DFT results

MnSe (space group R-3m), +1% biaxial strain in the (0001) plane by MACE-MPA-0 (machine-learned potential) -> volume 20 Å³ per atom [observed: unstrained MnSe (P63mc): volume = 24.70 Å³/atom (diffraction)]